monoclinic Sc2PdZn6(100) surface (space group C2/m), 9.0 Å film by r2SCAN meta-GGA → electronic DOS in a window of about ±0.2 eV centered on the Fermi energy 0.539 states/eV per atom
Hf2ZrSeTe5 (space group P3m1), Y substituting for Hf (next to 3 Se and 3 Te), 25% Y by HSE06+D3(BJ) → electronic DOS in a window of about ±0.4 eV centered on the Fermi energy 0.209 states/eV per atom
orthorhombic Hf2Zn3Ga (space group Pmm2), neutral Zn vacancy (V_{Zn}) (next to 1 Ga and 2 Zn), 36-atom cell by HSE06 hybrid DFT → electronic DOS in a window of about ±0.4 eV centered on the Fermi energy 0.366 states/eV per atom
TaAlF5 (space group C2/m) by BLYP → theoretical band gap 0.00 eV
rhombohedral SiBiTe3 (space group R-3), 2D form, 2 layers by HSE06+D3 → average distance from each atom to its closest neighbor 2.599 Å, vertical distance between the top and bottom atoms 11.32 Å, average layer spacing d_avg 7.359 Å
tetragonal VPdAu(110) surface (space group I4mm), 5.8 Å film by DFT (PBEsol) → surface energy 1.88 J/m2
tetragonal Ca2MgPt4Al3 (space group P-4m2), substitutional Ag impurity at the Mg site (Ag_{Mg}), 1 in 4 by r2SCAN meta-GGA → electronic DOS in a window of about ±0.4 eV centered on the Fermi energy 0.389 states/eV per atom
orthorhombic InSbSe3 (space group Cmc2_1) by SCAN (remark: doubtful: it includes the strain energy of another functional's geometry) → formation enthalpy -0.41 eV/atom
Y3RhGa3Sn2, (10-10) surface slab, about 12 Å thick (on the ordered crystal's own axes), with Ge for the outermost Sn by HSE06 hybrid DFT → work function Φ 3.17 eV
hexagonal Nb4WC2N3 (space group P-6m2), substitutional Hf impurity at the W site (Hf_{W}), 1 in 4 by HSE06 hybrid DFT → ΔE_sub -2.60 eV
trigonal Al3PAsSb (space group P3m1), substitutional Si impurity at the Sb site (Si_{Sb}), under +2.4% of biaxial strain in the (0001) plane (on the ordered crystal's own axes), 1 in 4 by DFT (PBEsol) → ΔE_sub 0.96 eV
rhombohedral AlSiTe (space group R-3m) by EV93 → one-third of the trace of the high-frequency dielectric tensor 8.311, directionally averaged long-wavelength refractive index 2.883
trigonal zinc(II) oxide (ZnO) (space group P3m1), neutral Zn vacancy (V_{Zn}) (site 1 of 6), 36-atom cell by rev-vdW-DF2 (remark: doubtful: the moment doesn't fit the electron count, so bands are partly filled on this k-mesh) → theoretical widest gap in the density of states around EF 0.786 eV, theoretical energy of the lowest unoccupied state relative to the highest occupied state 0.000 eV; vs experiment: undoped ZnO (phase not stated): band gap 3.2 eV (probably optical gap)
hexagonal manganese monogermanide (MnGe) (space group P6/mmm), (10-10) facet, 7.2 Å film by HSE06 hybrid DFT → theoretical band gap 0.00 eV; vs experiment: bulk MnGe (P213): band gap 0 eV (a metal, no gap)
Cs2SnHgBr6 (space group R-3), (11-20) surface, 12.0 Å film by HSE06 hybrid DFT → conduction band minimum below the vacuum level 4.26 eV
K2PtCl6-type K2RuBr6, substitutional S impurity at the Br site (S_{Br}), 1 in 24 by PET-OMat-S (machine-learned potential) → ΔE_sub 1.17 eV
Zr3O2, (10-11) surface slab, about 12 Å thick, with Sn for the outermost Zr by r2SCAN meta-GGA → work function Φ 3.69 eV
tetragonal SnCd3Se4 (space group I-42m) by PET-MAD-S 1.6 (machine-learned potential) → atomic volume 31.1 Å^3/atom
MgVO3 (space group Cmcm), (010) surface, 20.3 Å film by r2SCAN+rVV10 → magnetic moment per atom 0.20 μB/atom
hexagonal Al3As2Sb (space group P6_3mc) by WC → electron effective mass 0.11 m_e
tetragonal FePtPdNi (space group I-4m2) by HSE06 hybrid DFT → theoretical band gap 0.00 eV
cubic LiZrPdIn (space group F-43m), substitutional Cd impurity at the In site (Cd_{In}), 1 in 8 by HSE06 hybrid DFT → theoretical widest gap in the density of states around EF 0.779 eV, theoretical energy of the lowest unoccupied state relative to the highest occupied state 0.000 eV
tetragonal Ba2Pt3ZnSi4 (space group P-4m2), neutral Zn-on-Pt antisite defect (Zn_{Pt}) (5-fold site), 30-atom cell, from the pure elements by PET-OMAD-S (machine-learned potential) → defect formation enthalpy ΔHf 1.62 eV
tetragonal CaZn4Ge3 (space group P4/mmm), substitutional Si impurity at the Ge site (Si_{Ge}) (8-fold site), 1 in 12 by DFT (PBEsol) → electronic DOS in a window of about ±0.4 eV centered on the Fermi energy 0.222 states/eV per atom
RaAlO6I (space group P312), neutral I interstitial, 27-atom cell by DFT (PBEsol) (remark: doubtful: the cell's symmetry or starting geometry may have kept it from a lower structure) → net spin magnetization integrated over the cell 1 Bohr magnetons, largest atomic spin magnetic moment 0.404 Bohr magnetons
tetragonal RbLiZnO2(100) surface (space group I-4m2), 3.5 Å film by HSE06 hybrid DFT → IP 4.93 eV
cubic ordered Ni3Si0.5Ge0.5 (space group Fm-3m) by MACE-MPA-0 (machine-learned potential) → bulk elastic modulus 198 GPa
hexagonal ordered GaTe0.25Se0.75 (space group P6_3mc) by HSE06+D3(BJ) → theoretical widest gap in the density of states around EF 1.440 eV, theoretical energy of the lowest unoccupied state relative to the highest occupied state 1.440 eV
orthorhombic La5CoAu2(010) surface (space group Pbam), 12.4 Å film by HSEsol (remark: doubtful: it includes the strain energy of another functional's geometry) → surface energy 0.82 J/m2
tetragonal Sc3Pd2(100) surface (space group P4/mbm), 3.6 Å film by DFT-LDA → work function Φ 3.71 eV
orthorhombic NiSnSb(100) surface (space group Pmn2_1), 10.3 Å film by r2SCAN meta-GGA → work function Φ 4.45 eV
cubic PtAg3 (space group Pm-3m), substitutional Au impurity at the Ag site (Au_{Ag}), 1 in 24 by r2SCAN+SOC (remark: doubtful: it includes the strain energy of another functional's geometry) → ΔE_sub -0.13 eV